{"compound": "SnPb5S4Se2", "space_group": "Cmmm", "method": "MACE-MPA-0 (machine-learned potential)", "shear sound speed (polycrystalline) [km s⁻¹]": 1.731, "Debye temperature derived from elastic moduli [K]": 189.9}
{"compound": "orthorhombic CFTS", "space_group": "Fmm2", "system": "antimony substitutional on tin, on 1 of 4 sublattice sites", "method": "GGA-PBE", "substitutional energy [eV]": 0.87}
{"compound": "monoclinic W2CrMoO12", "space_group": "Cm", "method": "rVV10", "formation enthalpy [eV per atom]": -2.07}
{"compound": "ScGaAl2O6", "space_group": "R3", "method": "GGA-PBEsol", "bulk modulus [GPa]": 211}
{"compound": "trigonal Mg2AsI", "space_group": "P3m1", "system": "neutral magnesium interstitial, vs. pure elements, 36 atoms/cell", "method": "LDA", "remark": "doubtful: it includes the strain energy of another functional's geometry", "ΔEf [eV]": 2.14}
{"compound": "NaBaInGa2P4", "space_group": "P-42m", "method": "LDA", "remark": "doubtful", "electronic DOS in a window of about ±0.4 eV centered on the Fermi energy [states/eV per atom]": 0.161}
{"compound": "trigonal TaMoS2Se2", "space_group": "P3m1", "system": "neutral selenium on the molybdenum site, vs. pure elements, 24 atoms/cell", "method": "vdW-DF-cx", "remark": "doubtful: it includes the strain energy of another functional's geometry", "ΔEf [eV]": 5.03}
{"compound": "orthorhombic RhIrO4", "space_group": "Cmmm", "method": "PW91", "electronic DOS in a window of about ±0.2 eV centered on the Fermi energy [states/eV per atom]": 0.545}
{"compound": "TiSi", "space_group": "Cmmm", "system": "(100) surface, 9.0 Å film", "method": "GGA-PBEsol", "mean distance to the closest neighbouring atom [Å]": 2.616, "separation of the film's two opposite outermost atomic planes [Å]": 7.306, "min. internuclear distance [Å]": 2.587}
{"compound": "rhombohedral In3AlO6", "space_group": "R3", "system": "neutral aluminum vacancy defect, vs. pure elements, 40 atoms/cell", "method": "GGA-PBEsol", "remark": "doubtful: it includes the strain energy of another functional's geometry", "ΔEf [eV]": 12.36}
{"compound": "trigonal Ta2NbCr3N6", "space_group": "P31m", "method": "optB86b-vdW", "electronic DOS in a window of about ±0.4 eV centered on the Fermi energy [states/eV per atom]": 0.577, "electron spin polarization in an energy window around EF [%]": 2.48, "maximum atom-resolved spin moment [Bohr magnetons]": 1.734}
{"compound": "monoclinic In4Ga2TeSe5", "space_group": "Cm", "method": "PBE+D3(BJ)", "remark": "doubtful: the gap is so narrow that the bands may be inverted", "effective mass of electrons [m_e]": 0.06}
{"compound": "hexagonal rhenium diboride", "system": "selenium substitutional on boron, on 1 of 16 sublattice sites", "method": "r²SCAN", "electronic DOS in a window of about ±0.4 eV centered on the Fermi energy [states/eV per atom]": 0.146}
{"compound": "orthorhombic SnCSi22", "space_group": "Amm2", "method": "r²SCAN", "volume [A^3/atom]": 19.6}
{"compound": "tetragonal Ni3AgIn8", "space_group": "P422", "method": "r²SCAN", "volume [A^3/atom]": 19.4}
{"compound": "zinc oxide", "system": "(100)-oriented film, ca. 11 Å thick", "method": "r²SCAN", "EA [eV]": 4.35}
{"compound": "monoclinic Bi2Sb2SeTe5", "space_group": "Pm", "method": "LDA", "remark": "doubtful: it includes the strain energy of another functional's geometry", "formation enthalpy [eV per atom]": -0.17}
{"compound": "(11-20) trigonal InGaSb2 surface", "space_group": "P3m1", "system": "t_film = 6.7 Å", "method": "HSEsol", "EA [eV]": 4.35}
{"compound": "trigonal InGa3Se2S2", "space_group": "P3m1", "system": "tin substitutional on gallium (next to 1 Ga and 3 S), on 1 of 12 sublattice sites", "method": "PBE+D3(BJ)", "calculated largest eigenvalue gap in the neighborhood of the Fermi level [eV]": 0.345, "calculated E_LUMO − E_HOMO [eV]": 0.000}
{"compound": "(11-20) rhombohedral ScAlN2 surface", "space_group": "R-3m", "system": "t_film = 7.6 Å", "method": "PET-OMat-S (machine-learned potential)", "surface energy [J/m²]": 2.54}
{"compound": "(0001) rhombohedral InGaO3 surface", "space_group": "R-3", "system": "t_film = 18.8 Å", "method": "PBE+D3", "remark": "doubtful: it includes the strain energy of another functional's geometry", "surface energy [J/m²]": 1.37}
{"compound": "(11-20) EuGe2-type barium disilicide surface", "system": "t_film = 10.1 Å", "method": "r²SCAN", "remark": "doubtful: it includes the strain energy of another functional's geometry", "surface energy [J/m²]": 0.38}
{"compound": "CoIr3Si4", "space_group": "Pm", "method": "PBE+rVV10L", "formation enthalpy [eV per atom]": -0.65}
{"compound": "B20 rhodium germanide", "method": "GGA-PBEsol", "remark": "doubtful", "electronic DOS in a window of about ±0.2 eV centered on the Fermi energy [states/eV per atom]": 0.216}
{"compound": "2H-tungsten diselenide", "system": "neutral tungsten vacancy defect, +0.8% biaxial strain in the (0001) plane, 24-atom supercell", "method": "r2SCAN0", "remark": "doubtful: the moment doesn't fit the electron count, so bands are partly filled on this k-mesh", "total magnetic moment per cell [Bohr magnetons]": 1.5, "maximum atom-resolved spin moment [Bohr magnetons]": 0.140}
{"compound": "AlCu", "space_group": "P-6m2", "system": "(11-20) surface, 5.5 Å film", "method": "LDA", "electronic DOS in a window of about ±0.2 eV centered on the Fermi energy [states/eV per atom]": 0.486}
{"compound": "ScInN2", "space_group": "R-3m", "system": "neutral Sc-on-In antisite, 28-atom cell", "method": "GGA-PBE", "calculated largest eigenvalue gap in the neighborhood of the Fermi level [eV]": 1.759, "calculated E_LUMO − E_HOMO [eV]": 1.759}
{"compound": "orthorhombic Hf5Zr2N7", "space_group": "Immm", "system": "tantalum substitutional on hafnium (site 3 of 3), doped with 10% tantalum", "method": "GGA-PBE", "electronic DOS in a window of about ±0.4 eV centered on the Fermi energy [states/eV per atom]": 0.317}
{"compound": "(11-20) rhombohedral GaAlO3 surface", "space_group": "R3c", "system": "t_film = 7.3 Å", "method": "LDA", "calculated direct band gap [eV]": 2.359, "experimental value": "GaAlO3 (alloy, R-3c): band gap = 6.45 eV (film, XPS energy-loss onset)"}
{"compound": "orthorhombic tungsten ditelluride", "system": "nanosheet, layer count 2", "method": "PBE+D3(BJ)", "vacuum work function [eV]": 4.39, "experimental value": "WTe2 (Pmn21): work function = 4.9 eV ((001) face, laser ARPES)"}
{"compound": "rhombohedral Al5P4As", "space_group": "R3m", "method": "LDA", "effective mass of electrons [m_e]": 0.33}
{"compound": "WMoS4", "system": "sheet", "method": "GGA-PBEsol", "VBM depth below vacuum [eV]": 5.85}